How well do first-principles methods describe Li2BaSnSe4 (I-42m)?

Band gap
- experiment: 2.18 eV (powder)
- calculated, PW91: 1.59 eV
- calculated, an optimally tuned hybrid with spin-orbit coupling: 3.27 eV
- calculated, r²SCAN+rVV10: 2.06 eV
- calculated, G0W0 with spin-orbit coupling: 3.28 eV
- calculated, r2SCAN: 2.10 eV
- calculated, PBE: 1.61 eV
- calculated, HSE06@PBE: 2.49 eV
- calculated, LAK: 2.28 eV
- calculated, GW (G0W0@r²SCAN): 3.30 eV
- calculated, PBE0@PBE: 3.18 eV
- calculated, HSE06: 2.61 eV

Lattice constant a
- experiment: 7.12 Å (tetragonal)
- calculated, PBE: 7.163 Å

Lattice constant c
- experiment: 8.45 Å (tetragonal)
- calculated, PBE: 8.693 Å